[r2SCAN meta-GGA] Co2Pt3 in I4/mmm: B_0 = 237 GPa
[r2SCAN with the coupling to phonons] Ba3Nb4O12 in Im-3m, spin-orbit: if heavy: r2SCAN electronic specific heat coefficient γ, including any spin-orbit correction = 10.88 mJ/(mol K²)
[r2SCAN with the gap of HSE06, with independent particles] La2TiTaO3N3 in Pc: extinction coefficient k of the film at 532 nm = 0.00, film RI at 532 nm = 3.03
[r2SCAN+rVV10] alpha-germanium monosulfide: computed smallest valence-to-conduction band separation at the same k-point = 0.29 eV; vs experiment: smallest direct gap = 1.6 eV (single crystal, room-temperature absorption)
[r2SCAN+rVV10] In7AlSb8 in F-43m: B_0 = 47 GPa
[r2SCAN meta-GGA] LiLuMg2Cd4Te8 in P3m1: net spin moment = 0.0 μ_B/atom
[HSE06 hybrid DFT] Ni5Al6O14 in P-1: computed energy gap = 4.7 eV
[r2SCAN meta-GGA] CuAu-I InAlAs2 (remark: the doped crystal may be unstable): λ (r2SCAN, electron doping of 0.1 e/atom) = 0.59, ω_log (r2SCAN, electron doping of 0.1 e/atom) = 11.1 meV, anisotropic T_c at a doping of 0.1 electrons per atom (r2SCAN) = 2.6 K, r2SCAN superconducting transition temperature at a doping of 0.1 electrons per atom = 2.3 K
[r2SCAN meta-GGA] CrWO4 in C2/m: largest site-resolved magnetic moment = 2.34 μB, net magnetization = 0.00 T, energy change from FM to the most stable non-FM ordering = -38 meV per magnetic atom
[r2SCAN+rVV10] Hf5O2S8 in C2/m: atomic volume = 20 Å3/atom
[HSE06 hybrid DFT] Ca2MgIrO6 in P21/c: computed smallest valence-to-conduction band separation at the same k-point = 1.84 eV
[r2SCAN, of the electrons alone, at long wavelengths] wurtzite beryllium telluride in P63mc: refractive index anisotropy (Δn) = 0.034, index of refraction (n) = 2.613; vs experiment: BeTe (F-43m): refractive index = 2.65 (at 589 nm)
[r2SCAN meta-GGA] HfTiNi2Ge2 in P-4m2: ρ = 8.66 g cm⁻³, energy relative to competing phases = 12 meV per atom, cohesive energy = 5.45 eV/atom
[r2SCAN meta-GGA] Rh2P in Fm-3m: atomic volume = 14 Å3/atom; vs experiment: volume = 13.85 Å³/atom (diffraction)
[r2SCAN+rVV10 with independent particles and HSE06's gap, at long wavelengths] CaNb2O4 in Pbcm: zero-frequency birefringence at the independent-particle level = 0.839, zero-frequency IPA refractive index n(0) = 2.74
[r2SCAN meta-GGA] LiTi3O4 (001) surface in C2/m: vacuum work function = 1.5 eV